With HSE06 hybrid DFT, we obtain for rhombohedral Mg2SnGeO6 [R3, no. 146] a computed E_gap of 4.66 eV.
With r2SCAN meta-GGA, we obtain for AuCu3-type YSn3 [Pm-3m] a ΔH_f of -0.41 eV atom⁻¹. Experimentally, it has a formation enthalpy of -209.2 kJ/mol, or -0.5421 eV/atom (calorimetry).
Calculations on cubic MoHg6 [Fm-3m, no. 225] with vdW-DF (remark: doubtful) yield a D(E) averaged from about 0.2 eV below to about 0.2 eV above E_F of 0.237 states/eV per atom.
Calculations on cubic ordered Cd0.75Zn0.25S [P-43m, no. 215] with Stillinger-Weber (force field) (remark: without LO-TO splitting) yield a highest Γ-point phonon frequency of 417 cm^-1.
Calculations on tetragonal CsRbPb2I6 [P4/mmm, no. 123] with DFT (PBE) yield a harmonic average of the effective mass of holes over crystal directions of 0.111 mₑ.
Calculations on cubic strontium titanate [Pm-3m, no. 221] (+0.5% strain applied along the [001] axis) with DFT (PBE) yield a mean atomic volume of 12.3 Å³/atom. As measured, unstrained SrTiO3 (Pm-3m) has a volume of 11.91 Å³/atom (diffraction).
Calculations on monoclinic Hf3Si5C4Ge4 [Pm, no. 6] with PET-OMAD-S (machine-learned potential) yield a ΔH_f of -0.05 eV atom⁻¹.
Calculations on monoclinic Cd4AlVO8 [P2/m, no. 10] with SevenNet-l3i5 (machine-learned potential) yield a mean atomic volume of 12.0 Å³/atom.